Relaxed structures from a DFT study of interstitial O in BN (F-43m)

They can include metastable forms and reference structures, such as a clean host or a free molecule. Learned potentials proposed many of the starting structures, and made any amorphous part.

A periodic cell (B64N64O, charge +2), relaxed in HSE06 with forces of up to 0.21 eV/Å left:
129
Lattice="-7.2194 0 7.2194 0 7.2194 7.2194 -7.2194 7.2194 0" pbc="T T T"
B -1.802 1.808 0.006
B -0.012 0.041 0.053
B -3.567 3.606 0.054
B -5.398 5.427 0.063
B -3.598 1.806 1.823
B -0.016 1.796 1.782
B -5.405 3.613 1.833
B -7.215 5.428 1.833
B -3.602 5.423 1.822
B -9.022 7.234 1.823
B -5.407 7.233 1.826
N -2.702 2.715 2.711
N -4.503 4.521 2.719
N -6.309 6.332 2.721
N -8.114 8.138 2.713
B -5.408 1.812 3.619
B -1.804 1.813 3.609
B -7.212 3.617 3.622
B -3.609 3.615 3.618
B -9.012 5.425 3.618
B -5.408 5.423 3.622
B -1.816 5.416 3.612
B -10.816 7.227 3.608
B -7.213 7.229 3.619
B -5.411 9.028 3.622
N -4.505 2.71 4.516
N -6.311 4.52 4.517
N -2.7 4.522 4.516
N -8.116 6.329 4.516
N -4.504 6.329 4.519
N -9.92 8.13 4.512
N -6.308 8.14 4.518
N -8.087 9.973 4.501
B -5.423 0.006 5.419
B -7.215 1.814 5.421
B -3.604 1.811 5.415
B -9.012 3.614 5.421
B -5.408 3.617 5.414
B -1.807 3.635 5.423
B -10.814 5.405 5.423
B -7.212 5.423 5.415
B -3.608 5.426 5.42
B -9.016 7.23 5.415
B -5.405 7.227 5.421
B -1.812 7.238 5.439
B -7.196 9.035 5.419
B -3.587 9.022 5.439
B -0.142 5.548 5.658
B -5.257 10.711 5.659
N -6.31 2.71 6.315
N -8.118 4.52 6.315
N -4.502 4.52 6.314
N -9.928 6.326 6.31
N -6.31 6.33 6.314
N -2.704 6.329 6.328
N -11.726 8.117 6.31
N -8.112 8.143 6.31
N -4.501 8.129 6.329
N -9.911 9.934 6.311
N -6.293 9.898 6.389
N -8.167 11.754 6.396
B -5.407 1.808 7.21
B -7.215 3.614 7.206
B -3.596 3.618 7.209
B -9.024 5.423 7.21
B -5.404 5.427 7.206
B -10.822 7.227 7.225
B -7.213 7.232 7.21
B -3.598 7.232 7.225
B -9.016 9.033 7.224
B -5.388 8.998 7.272
B -7.221 10.832 7.281
B -9.053 12.655 7.271
N -8.122 2.71 8.114
N -9.918 4.523 8.128
N -6.31 4.52 8.102
N -11.721 6.332 8.144
N -8.127 6.336 8.098
N -4.497 6.331 8.112
N -13.526 8.14 8.135
N -9.92 8.13 8.124
N -6.313 8.121 8.133
N -2.7 8.13 8.133
N -11.713 9.924 8.098
N -8.118 9.928 8.143
N -4.496 9.925 8.149
N -9.92 11.737 8.126
N -6.31 11.739 8.149
N -8.123 13.555 8.149
B -9.049 3.609 8.996
B -5.384 3.608 8.963
B -7.236 5.433 8.963
B -3.571 5.431 8.994
B -9.021 7.229 9.028
B -5.387 7.243 9.002
B -10.819 9.03 9.029
B -7.213 9.027 9.044
B -9.018 10.836 9.041
N -8.173 4.532 9.845
N -11.666 11.729 9.844
N -9.918 6.33 9.938
N -6.328 6.347 9.869
N -11.723 8.14 9.941
N -8.117 8.12 9.94
N -4.507 8.122 9.932
N -13.508 9.915 9.873
N -9.922 9.93 9.938
N -6.311 9.928 9.939
N -8.117 11.739 9.938
N -9.918 13.545 9.929
B -7.324 3.562 10.641
B -5.299 5.479 10.635
B -10.823 7.229 10.842
B -7.208 7.232 10.839
B -9.016 9.03 10.841
B -10.803 10.845 10.831
N -13.531 11.738 11.128
N -9.92 8.13 11.744
N -6.313 8.119 11.737
N -8.117 9.93 11.738
N -9.921 11.737 11.735
N -11.753 13.505 11.718
N -8.095 6.296 11.755
N -11.743 9.963 11.756
O -13.523 11.745 12.365
N -8.118 8.13 13.549
N -9.915 9.931 13.55
N -11.671 11.725 13.617
N -13.545 13.582 13.609

A periodic cell (B64N64O, charge +2, net moment 2 μB), relaxed in HSE06 with forces of up to 0.12 eV/Å left:
129
Lattice="-7.2194 0 7.2194 0 7.2194 7.2194 -7.2194 7.2194 0" pbc="T T T"
B -3.575 3.613 0.044
B -7.219 7.255 0.044
B -5.396 5.434 0.064
B -3.597 1.808 1.819
B -5.401 3.613 1.827
B -7.218 5.428 1.827
B -9.023 7.232 1.819
N -2.698 2.714 2.715
N -4.501 4.52 2.726
N -6.31 6.33 2.725
N -8.117 8.132 2.715
B -5.404 1.809 3.616
B -1.796 1.815 3.612
B -7.213 3.616 3.618
B -3.599 3.615 3.616
B -9.021 5.426 3.616
B -5.406 5.424 3.618
B -1.798 5.408 3.609
B -10.824 7.226 3.612
B -7.216 7.231 3.615
N -4.503 2.713 4.519
N -6.31 4.52 4.522
N -2.693 4.522 4.521
N -8.116 6.327 4.52
N -4.502 6.328 4.523
N -9.92 8.13 4.514
N -6.309 8.138 4.52
N -8.081 9.97 4.502
B -5.421 0.003 5.422
B -7.216 1.809 5.417
B -9.02 3.614 5.417
B -5.406 3.616 5.413
B -1.794 3.631 5.422
B -10.826 5.409 5.422
B -7.214 5.424 5.414
B -3.6 5.426 5.417
B -9.02 7.23 5.413
B -5.404 7.231 5.417
B -1.8 7.229 5.429
B -10.819 9.03 5.413
B -7.199 9.037 5.421
B -5.311 10.743 5.649
B -7.308 12.735 5.649
N -6.311 2.71 6.317
N -8.12 4.519 6.317
N -4.5 4.521 6.317
N -9.928 6.325 6.315
N -6.309 6.331 6.317
N -2.698 6.328 6.33
N -11.724 8.121 6.314
N -8.115 8.139 6.315
N -4.501 8.132 6.329
N -9.911 9.935 6.316
N -6.299 9.889 6.403
N -8.162 11.75 6.404
B -9.021 1.809 7.217
B -5.406 1.805 7.209
B -7.218 3.613 7.206
B -3.596 3.616 7.21
B -9.025 5.424 7.21
B -5.403 5.428 7.207
B -10.823 7.227 7.223
B -7.214 7.235 7.21
B -3.599 7.231 7.218
B -9.016 9.033 7.223
B -5.401 9.005 7.263
B -7.224 10.826 7.283
B -9.045 12.647 7.264
N -8.124 2.707 8.111
N -9.921 4.521 8.131
N -6.31 4.52 8.105
N -8.124 6.335 8.103
N -4.496 6.333 8.111
N -13.528 8.129 8.13
N -9.92 8.13 8.127
N -6.312 8.131 8.13
N -2.7 8.13 8.131
N -11.715 9.925 8.103
N -9.919 11.738 8.131
N -11.717 6.332 8.154
N -8.122 9.928 8.154
N -4.496 9.926 8.153
N -6.31 11.74 8.157
N -8.124 13.553 8.153
B -7.22 1.786 8.992
B -9.044 3.612 8.992
B -5.392 3.603 8.97
B -10.815 5.424 9.042
B -7.228 5.438 8.97
B -3.576 5.428 8.992
B -12.625 7.234 9.041
B -9.018 7.229 9.025
B -5.4 7.255 8.992
B -10.821 9.031 9.025
B -7.214 9.026 9.041
B -9.023 10.836 9.042
N -8.165 4.519 9.851
N -9.911 6.328 9.944
N -6.308 6.374 9.851
N -11.723 8.139 9.945
N -8.117 8.121 9.944
N -4.503 8.127 9.935
N -13.531 9.886 9.851
N -9.928 9.932 9.944
N -6.31 9.93 9.944
N -11.674 11.741 9.851
N -8.118 11.74 9.945
N -9.922 13.546 9.934
B -7.287 3.546 10.627
B -5.333 5.494 10.626
B -10.82 7.23 10.837
B -7.198 7.226 10.829
B -12.641 9.034 10.829
B -9.019 9.03 10.837
B -10.822 10.852 10.829
N -13.529 11.739 11.123
N -9.92 8.13 11.746
N -6.311 8.121 11.74
N -8.117 9.932 11.742
N -9.927 11.738 11.74
N -11.759 13.509 11.722
N -8.079 6.288 11.757
N -11.76 9.972 11.757
O -13.528 11.741 12.391
B -10.819 9.031 12.648
N -8.119 8.128 13.549
N -9.922 9.932 13.549
N -11.677 11.729 13.624
N -13.54 13.591 13.623

A periodic cell (B64N64O, charge +1, net moment 1 μB), relaxed in DD-RSH-CAM with forces of up to 0.34 eV/Å left:
129
Lattice="-7.2194 0 7.2194 0 7.2194 7.2194 -7.2194 7.2194 0" pbc="T T T"
B -5.409 5.414 0.017
B -5.416 3.61 1.809
B -1.844 3.636 1.811
B -0.228 1.891 1.893
N -2.731 2.715 2.714
N -4.51 4.514 2.707
N -6.299 6.351 2.672
N -8.201 8.132 2.752
B -5.415 1.807 3.612
B -1.844 1.81 3.637
B -7.213 3.611 3.613
B -3.618 3.614 3.616
B -0.013 3.611 3.612
B -9.024 5.414 3.61
B -5.407 5.414 3.611
B -1.799 5.409 3.615
B -7.22 7.234 3.608
B -5.408 9.007 3.611
N -4.51 2.707 4.513
N -6.312 4.511 4.511
N -2.708 4.511 4.511
N -8.112 6.316 4.5
N -4.51 6.315 4.509
N -9.926 8.12 4.511
N -6.315 8.121 4.504
N -8.124 9.927 4.51
B -5.41 0.015 5.416
B -9.024 3.609 5.416
B -5.407 3.608 5.416
B -1.798 3.613 5.411
B -10.826 5.413 5.415
B -7.214 5.412 5.413
B -3.618 5.409 5.411
B -0.013 5.412 5.413
B -9.009 7.218 5.409
B -5.416 7.215 5.414
B -1.845 7.213 5.388
B -10.791 9.029 5.391
B -7.216 9.026 5.414
B -3.622 9.024 5.409
B -5.419 10.83 5.414
N -8.112 4.501 6.316
N -4.51 4.509 6.315
N -9.9 6.307 6.307
N -6.315 6.313 6.313
N -2.731 6.308 6.308
N -11.649 8.123 6.27
N -8.112 8.121 6.311
N -4.521 8.122 6.311
N -9.905 9.933 6.308
N -6.317 9.929 6.313
N -8.124 11.731 6.314
N -6.299 2.673 6.351
B -0.229 7.13 7.131
B -12.421 9.099 7.148
B -7.22 3.606 7.236
B -9.009 5.407 7.22
B -5.415 5.412 7.217
B -1.844 5.387 7.215
B -10.765 7.205 7.207
B -7.213 7.217 7.219
B -3.631 7.213 7.215
B -9.003 9.029 7.215
B -5.42 9.024 7.22
B -1.866 9.034 7.209
B -7.217 10.83 7.218
B -3.622 10.835 7.22
B -10.79 10.854 7.215
N -8.201 2.753 8.133
N -9.926 4.512 8.12
N -6.315 4.504 8.121
N -11.65 6.271 8.124
N -8.111 6.311 8.12
N -4.521 6.311 8.122
O -14.185 8.118 8.115
N -12.926 8.125 8.127
N -9.897 8.121 8.121
N -6.317 8.121 8.121
N -2.737 8.121 8.12
N -8.112 9.931 8.121
N -4.521 9.931 8.12
N -11.647 9.973 8.119
N -9.926 11.73 8.122
N -6.316 11.738 8.12
N -8.202 13.489 8.11
B -5.408 3.608 9.009
B -10.792 5.389 9.031
B -7.216 5.412 9.028
B -3.622 5.407 9.026
B -9.003 7.214 9.03
B -5.42 7.218 9.026
B -1.865 7.208 9.035
B -10.764 9.037 9.04
B -7.213 9.025 9.027
B -3.631 9.029 9.031
B -9.008 10.836 9.026
B -7.22 12.636 9.009
B -12.424 7.147 9.101
N -8.125 4.511 9.927
N -9.905 6.309 9.933
N -6.317 6.313 9.928
N -8.111 8.121 9.931
N -4.521 8.12 9.931
N -13.553 9.885 9.886
N -9.899 9.935 9.935
N -6.315 9.929 9.929
N -11.74 11.722 9.928
N -8.111 11.742 9.926
N -9.949 13.528 9.934
N -11.646 8.118 9.973
B -5.419 5.412 10.832
B -7.216 7.216 10.831
B -3.623 7.218 10.836
B -9.008 9.025 10.837
B -10.826 10.829 10.83
B -10.791 7.213 10.856
N -8.124 6.315 11.731
N -9.926 8.122 11.73
N -6.316 8.121 11.738
N -11.74 9.928 11.721
N -8.112 9.926 11.742
N -13.542 11.73 11.73
N -9.926 11.731 11.731
N -11.74 13.534 11.74
B -7.22 9.008 12.638
N -8.202 8.11 13.488
N -9.949 9.934 13.527
N -11.74 11.74 13.534
N -13.555 13.574 13.573

A periodic cell (B64N64O), relaxed in DD-RSH-CAM with forces of up to 0.12 eV/Å left:
129
Lattice="-7.2194 0 7.2194 0 7.2194 7.2194 -7.2194 7.2194 0" pbc="T T T"
B -5.416 3.617 1.808
B -1.841 3.635 1.805
B -0.221 1.863 1.866
N -2.728 2.715 2.715
N -4.508 4.514 2.706
N -6.3 6.351 2.673
N -8.208 8.131 2.759
B -5.415 1.807 3.618
B -1.841 1.804 3.637
B -7.214 3.613 3.615
B -3.619 3.614 3.615
B -0.004 3.606 3.607
B -9.024 5.413 3.611
B -5.409 5.422 3.602
B -1.796 5.411 3.614
B -7.22 7.232 3.6
N -4.508 2.707 4.514
N -6.311 4.512 4.511
N -2.706 4.511 4.511
N -8.113 6.314 4.502
N -4.508 6.316 4.508
N -9.925 8.12 4.51
N -6.315 8.121 4.501
N -8.123 9.927 4.509
B -9.024 3.61 5.415
B -5.409 3.602 5.422
B -10.827 5.415 5.417
B -7.214 5.41 5.411
B -3.619 5.409 5.41
B -0.005 5.417 5.42
B -12.626 7.24 5.434
B -9.01 7.217 5.408
B -5.415 7.216 5.408
B -1.842 7.218 5.388
B -10.791 9.021 5.395
B -7.216 9.025 5.409
B -3.622 9.025 5.407
B -9.015 10.831 5.412
N -6.3 2.674 6.349
N -8.113 4.502 6.314
N -4.508 4.509 6.314
N -9.898 6.306 6.306
N -6.313 6.312 6.312
N -2.729 6.307 6.307
N -11.638 8.13 6.262
N -8.11 8.12 6.312
N -4.521 8.121 6.311
N -9.902 9.935 6.307
N -6.317 9.929 6.311
N -8.123 11.732 6.315
B -7.22 3.599 7.234
B -12.625 5.431 7.242
B -9.011 5.406 7.218
B -5.415 5.406 7.217
B -1.842 5.387 7.219
B -10.778 7.206 7.207
B -7.212 7.215 7.218
B -3.626 7.213 7.214
B -0.224 7.159 7.161
B -9.008 9.028 7.215
B -5.419 9.027 7.218
B -1.86 9.038 7.207
B -12.442 9.058 7.185
B -10.792 10.849 7.222
B -7.216 10.834 7.219
B -3.621 10.837 7.219
N -8.205 2.759 8.132
N -9.924 4.51 8.121
N -6.315 4.501 8.12
N -11.638 6.262 8.131
N -8.111 6.311 8.12
N -4.52 6.311 8.121
O -14.234 8.116 8.125
N -12.94 8.123 8.12
N -9.897 8.121 8.121
N -6.314 8.121 8.121
N -2.734 8.121 8.121
N -8.111 9.93 8.122
N -4.52 9.931 8.121
N -11.638 9.979 8.112
N -9.924 11.732 8.122
N -6.317 11.741 8.121
N -8.208 13.483 8.111
B -10.792 5.393 9.022
B -7.215 5.408 9.027
B -3.622 5.404 9.027
B -9.007 7.214 9.03
B -5.418 7.216 9.028
B -1.86 7.204 9.039
B -10.778 9.036 9.038
B -7.212 9.027 9.028
B -3.626 9.029 9.031
B -12.625 10.811 9.004
B -9.011 10.835 9.027
B -7.22 12.644 9.012
B -12.441 7.185 9.058
N -8.124 4.509 9.926
N -9.902 6.307 9.934
N -6.317 6.312 9.93
N -8.11 8.122 9.93
N -4.52 8.121 9.931
N -13.56 9.887 9.887
N -9.899 9.936 9.936
N -6.314 9.93 9.93
N -11.739 11.72 9.927
N -8.113 11.74 9.927
N -9.951 13.526 9.935
N -11.637 8.111 9.98
B -7.215 7.217 10.836
B -3.622 7.216 10.839
B -12.625 9.002 10.812
B -9.01 9.025 10.837
B -10.827 10.827 10.829
B -12.635 12.63 10.834
B -10.792 7.22 10.851
N -8.123 6.315 11.732
N -9.924 8.122 11.732
N -6.315 8.121 11.741
N -11.739 9.927 11.72
N -8.113 9.927 11.74
N -13.539 11.731 11.731
N -9.926 11.731 11.731
N -11.74 13.534 11.742
B -7.22 9.01 12.646
B -12.635 10.831 12.631
N -8.207 8.112 13.482
N -9.95 9.935 13.526
N -11.739 11.741 13.534
N -13.561 13.573 13.574

A periodic cell (B64N64O, charge -2), relaxed in DD-RSH-CAM with forces of up to 0.22 eV/Å left:
129
Lattice="-7.2194 0 7.2194 0 7.2194 7.2194 -7.2194 7.2194 0" pbc="T T T"
B -3.613 3.614 0.043
B -5.41 5.412 0.043
N -2.707 2.708 2.708
N -4.513 4.514 2.709
N -6.316 6.318 2.707
N -8.121 8.122 2.706
B -3.613 0.043 3.615
B -3.609 3.61 3.609
B -0.042 3.614 3.615
B -8.982 5.412 3.614
B -5.416 5.417 3.611
B -7.22 7.221 3.619
B -9.023 9.023 3.619
B -5.411 8.983 3.614
N -4.512 2.711 4.512
N -6.315 4.512 4.511
N -2.709 4.513 4.512
N -8.104 6.33 4.512
N -4.512 6.317 4.511
N -9.913 8.14 4.512
N -6.33 8.105 4.511
N -8.139 9.913 4.511
B -5.409 0.042 5.412
B -8.983 3.615 5.412
B -5.415 3.61 5.418
B -7.218 5.419 5.42
B -3.609 5.417 5.416
B -0.042 5.41 5.413
B -9.026 7.217 5.425
B -5.419 7.221 5.42
B -10.825 9.026 5.42
B -7.216 9.028 5.425
B -3.614 8.985 5.412
B -9.024 10.825 5.419
N -6.317 2.708 6.316
N -8.104 4.513 6.33
N -4.511 4.513 6.315
N -9.912 6.332 6.331
N -6.317 6.318 6.317
N -2.708 6.317 6.316
N -11.731 8.14 6.33
N -8.122 8.123 6.319
N -4.512 8.106 6.329
N -9.926 9.928 6.316
N -6.331 9.913 6.331
N -8.14 11.731 6.331
B -7.22 3.619 7.221
B -9.027 5.425 7.218
B -5.418 5.419 7.221
B -10.82 7.217 7.218
B -7.222 7.224 7.224
B -3.618 7.222 7.221
B -12.626 9.023 7.221
B -9.022 9.022 7.225
B -5.425 9.029 7.218
B -10.825 10.825 7.221
B -7.215 10.82 7.218
B -9.022 12.628 7.221
N -8.122 2.709 8.12
N -9.913 4.513 8.138
N -6.33 4.513 8.104
N -11.731 6.331 8.14
N -8.121 6.32 8.122
N -4.512 6.331 8.103
N -13.537 8.122 8.12
N -9.925 8.123 8.122
N -6.319 8.122 8.122
N -2.708 8.122 8.121
N -11.732 9.914 8.104
N -8.122 9.926 8.122
N -4.512 9.914 8.138
N -9.913 11.733 8.103
N -6.33 11.732 8.14
N -8.121 13.538 8.121
B -9.024 3.618 9.025
B -5.411 3.614 8.984
B -10.825 5.418 9.026
B -7.216 5.425 9.029
B -3.613 5.412 8.984
B -12.626 7.221 9.023
B -9.021 7.223 9.023
B -5.423 7.217 9.029
B -14.435 9.03 9.029
B -10.82 9.028 9.03
B -7.222 9.023 9.022
B -3.617 9.025 9.024
B -9.028 10.821 9.03
B -5.418 10.826 9.026
B -7.22 12.628 9.025
B -9.028 14.435 9.03
N -11.731 11.732 9.734
N -8.139 4.513 9.913
N -9.927 6.318 9.926
N -6.331 6.331 9.913
N -11.732 8.104 9.913
N -8.121 8.123 9.924
N -4.511 8.141 9.912
N -13.537 9.927 9.926
N -9.913 9.914 9.913
N -6.317 9.927 9.927
N -8.104 11.732 9.912
N -9.927 13.537 9.926
B -9.025 5.419 10.826
B -10.824 7.221 10.827
B -7.216 7.217 10.821
B -9.028 9.028 10.821
B -5.417 9.025 10.827
B -7.22 10.826 10.827
B -10.886 10.885 10.886
B -12.577 12.579 10.884
N -8.139 6.33 11.731
N -9.912 8.106 11.733
N -6.33 8.14 11.73
N -11.733 9.736 11.73
N -8.104 9.914 11.732
N -13.728 11.731 11.73
O -11.731 11.734 11.734
N -9.735 11.734 11.731
N -11.73 13.73 11.73
B -9.022 7.22 12.627
B -7.22 9.023 12.627
B -12.579 10.886 12.579
B -10.882 12.58 12.58
N -8.123 8.123 13.535
N -9.927 9.929 13.535
N -13.534 13.535 13.533
N -11.731 11.732 13.729
B -9.029 9.03 14.436
B -14.433 14.434 14.433

A periodic cell (B64N64O, charge -1, net moment 1 μB), relaxed in DD-RSH-CAM with forces of up to 0.18 eV/Å left:
129
Lattice="-7.2194 0 7.2194 0 7.2194 7.2194 -7.2194 7.2194 0" pbc="T T T"
B -3.609 3.612 0.05
B -5.418 5.415 0.051
B -3.612 1.806 1.808
B -5.42 3.607 1.814
B -3.605 5.418 1.815
B -5.413 7.218 1.808
B -7.217 9.025 1.807
N -2.705 2.711 2.709
N -4.513 4.512 2.711
N -6.321 6.314 2.709
N -8.123 8.122 2.707
B -3.606 0.054 3.615
B -5.42 1.813 3.61
B -3.607 3.611 3.612
B -0.011 3.601 3.607
B -9.011 5.426 3.605
B -5.418 5.415 3.612
B -7.227 7.215 3.615
B -3.606 7.213 3.609
B -9.018 9.03 3.616
B -5.421 8.97 3.614
N -4.512 2.712 4.512
N -6.321 4.513 4.512
N -2.703 4.512 4.513
N -8.12 6.325 4.512
N -4.513 6.314 4.513
N -9.91 8.147 4.513
N -6.336 8.098 4.513
N -8.123 9.92 4.512
B -5.416 0.055 5.417
B -3.605 1.813 5.42
B -9.012 3.604 5.426
B -5.418 3.611 5.416
B -7.226 5.416 5.417
B -3.607 5.414 5.416
B -0.01 5.419 5.424
B -9.027 7.224 5.422
B -5.42 7.213 5.419
B -7.217 9.021 5.423
B -3.611 8.972 5.416
B -9.017 10.828 5.417
N -6.321 2.711 6.313
N -8.122 4.513 6.323
N -4.513 4.513 6.312
N -9.921 6.335 6.337
N -6.323 6.316 6.314
N -2.704 6.315 6.314
N -11.732 8.143 6.33
N -8.122 8.122 6.32
N -4.512 8.102 6.329
N -9.921 9.929 6.314
N -6.322 9.91 6.336
N -8.122 11.732 6.322
B -5.412 1.806 7.218
B -7.228 3.615 7.215
B -3.605 3.606 7.212
B -9.026 5.421 7.227
B -5.421 5.418 7.212
B -14.436 7.219 7.221
B -10.829 7.228 7.23
B -7.222 7.221 7.224
B -3.614 7.219 7.219
B -9.022 9.024 7.224
B -5.416 9.017 7.229
B -1.809 9.026 7.22
B -7.218 10.824 7.226
B -9.017 12.629 7.215
N -8.123 2.708 8.122
N -9.913 4.513 8.143
N -6.337 4.512 8.093
N -11.732 6.328 8.141
N -8.121 6.319 8.124
N -4.511 6.331 8.097
N -13.536 8.122 8.122
N -9.925 8.123 8.124
N -6.319 8.121 8.124
N -2.708 8.123 8.121
N -11.734 9.912 8.097
N -8.123 9.926 8.124
N -4.512 9.917 8.141
N -9.909 11.732 8.094
N -6.332 11.732 8.144
N -8.122 13.538 8.121
B -9.018 3.615 9.031
B -5.419 3.611 8.962
B -7.213 5.42 9.026
B -3.609 5.412 8.964
B -9.021 7.222 9.027
B -5.415 7.222 9.023
B -1.809 7.219 9.027
B -10.829 9.021 9.022
B -7.223 9.023 9.026
B -9.031 10.825 9.025
B -7.227 12.631 9.03
N -11.734 11.729 9.704
N -8.121 4.511 9.923
N -9.921 6.315 9.93
N -6.319 6.331 9.913
N -11.733 8.102 9.916
N -8.122 8.122 9.927
N -4.512 8.143 9.917
N -13.531 9.922 9.922
N -9.924 9.912 9.912
N -6.323 9.93 9.93
N -8.122 11.733 9.922
N -9.935 13.54 9.923
B -9.017 5.414 10.831
B -7.213 7.219 10.826
B -9.031 9.024 10.825
B -10.915 10.824 10.822
B -7.227 10.83 10.831
B -12.547 12.634 10.828
N -8.121 6.32 11.732
N -9.913 8.099 11.731
N -6.334 8.146 11.732
N -11.741 9.737 11.739
N -8.123 9.923 11.731
N -13.646 11.719 11.743
O -11.713 11.735 11.679
N -9.803 11.745 11.742
N -11.727 13.73 11.742
B -9.018 7.214 12.631
B -7.227 9.03 12.632
B -12.588 10.814 12.655
B -10.878 12.653 12.658
N -8.123 8.122 13.536
N -9.936 9.924 13.539
N -13.53 13.54 13.54
N -11.734 11.733 13.706

A periodic cell (B64N64O, charge +2), relaxed in DD-RSH-CAM with forces of up to 0.18 eV/Å left:
129
Lattice="-7.2194 0 7.2194 0 7.2194 7.2194 -7.2194 7.2194 0" pbc="T T T"
B -1.8 1.81 0.01
B -0.011 0.042 0.053
B -3.567 3.605 0.053
B -5.4 5.426 0.061
B -3.598 1.806 1.823
B -0.012 1.792 1.782
B -5.405 3.613 1.833
B -1.833 3.61 1.776
B -7.216 5.427 1.833
B -3.605 5.424 1.824
B -9.021 7.235 1.823
B -5.406 7.23 1.826
N -2.702 2.713 2.713
N -4.504 4.52 2.72
N -6.31 6.33 2.72
N -8.114 8.137 2.715
B -5.407 1.812 3.619
B -1.804 1.812 3.611
B -7.212 3.617 3.623
B -3.608 3.616 3.618
B -9.012 5.425 3.618
B -5.408 5.424 3.622
B -1.821 5.416 3.611
B -10.816 7.228 3.611
B -7.212 7.228 3.619
B -3.606 7.228 3.622
B -5.41 9.024 3.62
N -4.506 2.712 4.515
N -6.31 4.52 4.516
N -2.7 4.523 4.516
N -8.114 6.328 4.515
N -4.505 6.329 4.52
N -9.919 8.13 4.514
N -6.307 8.141 4.516
N -8.085 9.976 4.5
B -5.422 0.008 5.417
B -7.215 1.813 5.421
B -3.605 1.812 5.414
B -9.011 3.613 5.421
B -5.408 3.618 5.415
B -1.81 3.633 5.421
B -10.81 5.407 5.421
B -7.211 5.423 5.415
B -3.608 5.427 5.421
B -9.015 7.228 5.414
B -5.405 7.227 5.421
B -1.817 7.242 5.442
B -7.198 9.032 5.417
B -3.584 9.018 5.442
B -0.157 5.565 5.66
B -5.243 10.695 5.66
N -6.311 2.711 6.313
N -8.117 4.519 6.314
N -4.502 4.521 6.314
N -9.927 6.325 6.312
N -6.309 6.33 6.314
N -2.706 6.329 6.332
N -11.727 8.118 6.311
N -8.113 8.142 6.311
N -4.501 8.128 6.331
N -9.913 9.934 6.312
N -6.293 9.899 6.383
N -8.166 11.755 6.391
B -5.407 1.81 7.209
B -7.215 3.614 7.206
B -3.598 3.618 7.21
B -9.021 5.422 7.21
B -5.404 5.427 7.206
B -10.823 7.227 7.222
B -7.213 7.231 7.209
B -3.601 7.23 7.229
B -9.017 9.034 7.223
B -5.39 8.999 7.272
B -7.219 10.834 7.281
B -9.053 12.654 7.273
N -8.12 2.712 8.116
N -9.921 4.524 8.127
N -6.31 4.52 8.101
N -11.721 6.331 8.141
N -8.125 6.335 8.1
N -4.5 6.328 8.116
N -13.525 8.136 8.133
N -9.92 8.13 8.122
N -6.315 8.123 8.133
N -2.7 8.13 8.132
N -11.715 9.925 8.1
N -8.118 9.928 8.141
N -9.919 11.736 8.127
N -6.31 11.74 8.149
N -8.123 13.555 8.15
N -4.497 9.924 8.15
B -5.385 3.609 8.963
B -7.234 5.432 8.963
B -3.567 5.431 8.995
B -9.021 7.23 9.025
B -5.389 7.248 9.001
B -10.817 9.031 9.025
B -7.213 9.03 9.045
B -9.015 10.836 9.042
N -8.173 4.53 9.848
N -11.667 11.73 9.848
N -9.918 6.331 9.936
N -6.329 6.347 9.872
N -11.721 8.14 9.938
N -8.118 8.12 9.938
N -4.505 8.122 9.934
N -13.509 9.913 9.872
N -9.921 9.929 9.936
N -6.31 9.929 9.94
N -8.116 11.739 9.939
N -9.918 13.547 9.932
B -7.325 3.559 10.634
B -5.297 5.482 10.633
B -7.209 7.236 10.839
B -9.014 9.032 10.841
B -10.799 10.843 10.831
N -13.531 11.739 11.137
N -9.919 8.13 11.743
N -6.313 8.12 11.736
N -8.115 9.931 11.739
N -9.92 11.736 11.736
N -11.755 13.503 11.72
N -8.1 6.3 11.756
N -11.739 9.96 11.756
O -13.527 11.742 12.354
N -8.119 8.132 13.55
N -9.914 9.93 13.551
N -11.673 11.723 13.611
N -13.546 13.58 13.603
